Task: estimate the PBEsol result for tetragonal germanium(IV) oxide (uniaxial strain ε = -1% along [100]).
Answer: theoretical smallest direct gap 1.597 eV
Measurements on unstrained GeO2 (rutile, P42/mnm) find a band gap of 4.68 eV (10 K, optical absorption).

Task: estimate the HSE06 result for triclinic Sb4SeTe5 in No. 1.
Answer: theoretical smallest direct gap 0.362 eV

Q: What does r2SCAN give for rhombohedral Sc2GaAlO6 in No. 146?
A: The theoretical smallest direct gap is 5.169 eV.

Task: estimate the AM05 result for AlSc3O6 in R3 (-3% uniaxial strain along [0001]).
Answer: theoretical smallest direct gap 4.303 eV

Q: What does PBEsol give for tetragonal tungstia in No. 129 (under biaxial strain of -1.5% in the (001) plane)?
A: The theoretical smallest direct gap is 0.552 eV.
Measurements on unstrained WO3 (P21/c) find a smallest direct gap of 3.5 eV (direct optical gap, photoelectrochemical).

Task: estimate the r2SCAN result for rhombohedral Cd2TiSnO6 in No. 146 (under biaxial strain of -1% in the (0001) plane).
Answer: theoretical smallest direct gap 3.006 eV

Task: estimate the MS2 result for monoclinic Tl2SnGeCl6 in No. 6.
Answer: theoretical smallest direct gap 3.143 eV

Q: What does HSE06 give for cubic strontium zirconium trioxide (P = 4.5 GPa)?
A: The theoretical smallest direct gap is 5.300 eV.

Q: What does PBEsol give for orthorhombic Zr3Si3N8 in No. 44?
A: The theoretical smallest direct gap is 1.252 eV.

Task: estimate the GLLB-SC result for WS2 in P63/mmc (+1.5% biaxial strain in the (0001) plane).
Answer: theoretical smallest direct gap 1.942 eV
Measurements on WS2 (P63/mmc) find a smallest direct gap of 1.97 eV (roughly, as the A exciton's energy, at an unstated temperature, by spectroscopic ellipsometry, on exfoliated multilayer flakes).

Task: estimate the B3PW91 result for zinc-blende indium monoarsenide in No. 216 (under biaxial strain of +1.2% in the (111) plane) (remark: doubtful: the step to a band edge, which was taken from another method's bands, may not hold here).
Answer: theoretical smallest direct gap 0.428 eV
Experiment gives unstrained InAs (zincblende, F-43m) a band gap of 0.3 eV (300 K, scanning tunneling spectroscopy).

Q: What does HSE06@PBE give for hexagonal MoSeS (molybdenum sulfoselenide) in No. 187?
A: The theoretical smallest direct gap is 2.040 eV.

Task: estimate the BLYP result for a 2D slab of Sc2Se2Te (biaxial in-plane strain ε = +1.5%).
Answer: theoretical smallest direct gap 1.161 eV

Q: What does GW (G₀W₀@PBE) give for cubic barium dichloride?
A: The theoretical smallest direct gap is 7.825 eV.

Task: estimate the PBE0@PBE result for gamma-tin difluoride in No. 92.
Answer: theoretical smallest direct gap 5.546 eV

Task: estimate the GW (G₀W₀@LDA) result for zinc-blende ZnO (uniaxial strain ε = -3% along [111]).
Answer: theoretical smallest direct gap 2.123 eV
When unstrained ZnO (zinc blende, F-43m) is measured, the band gap is 3.27 eV.

Task: estimate the GW (G₀W₀@PBEsol) result for tetragonal Li2Ca2AsSb in No. 99.
Answer: theoretical smallest direct gap 1.764 eV

Q: What does r2SCAN give for monoclinic InSbTe3 in No. 8?
A: The theoretical smallest direct gap is 0.803 eV.

Q: What does GW (G₀W₀@PBE) give for trigonal InGa2P2As in No. 156 (P = 6 GPa)?
A: The theoretical smallest direct gap is 1.040 eV.

Q: What does HSE06@PBE give for trigonal GeBi3InTe7 in No. 156?
A: The theoretical smallest direct gap is 0.844 eV.

Task: estimate the PBEsol result for zinc-blende gallium mononitride in No. 216 ((001) biaxial strain, ε_∥ = +3%, ε_⊥ = 0).
Answer: theoretical smallest direct gap 1.241 eV
As measured, unstrained GaN (zincblende, F-43m) has a band gap of 3.3 eV (0 K, direct).

Q: What does PBE give for GaVO4 in Cmmm (at 15 GPa)?
A: The theoretical smallest direct gap is 0.357 eV.

Task: estimate the HSE06@PBE result for tetragonal TaSbO5 in No. 107.
Answer: theoretical smallest direct gap 3.865 eV

Q: What does GW (G₀W₀@LDA) give for trigonal Ga2AlN3 in No. 156 (under biaxial strain of +2% in the (0001) plane)?
A: The theoretical smallest direct gap is 3.391 eV.
In the lab, Ga2AlN3 (alloy, P63mc) shows a band gap of 4.09 eV (film, photoluminescence peak).

Task: estimate the PBE+D3(BJ) result for GeSi5N8 in I-4.
Answer: theoretical smallest direct gap 3.728 eV

Q: What does HSE06 give for orthorhombic TaNb3N4 in No. 25?
A: The theoretical smallest direct gap is 1.179 eV.

Q: What does HSE06@PBE give for W2MoO9 in Cmmm (at 5 GPa)?
A: The theoretical smallest direct gap is 2.615 eV.

Task: estimate the PBEsol result for rhombohedral Ca2AsF in No. 166 (P = 10 GPa).
Answer: theoretical smallest direct gap 2.210 eV

Task: estimate the GW (G₀W₀@PBEsol) result for hexagonal AlBP2 in No. 187.
Answer: theoretical smallest direct gap 1.503 eV

Task: estimate the PBE result for GeSc2Se2Te2 in Imm2.
Answer: theoretical smallest direct gap 0.532 eV

Q: What does HSE06 give for PbGeSiO6 in P2?
A: The theoretical smallest direct gap is 3.083 eV.

Q: What does HSE06@PBE give for tetragonal LiOH (anhydrous lithium hydroxide) in No. 129?
A: The theoretical smallest direct gap is 6.149 eV.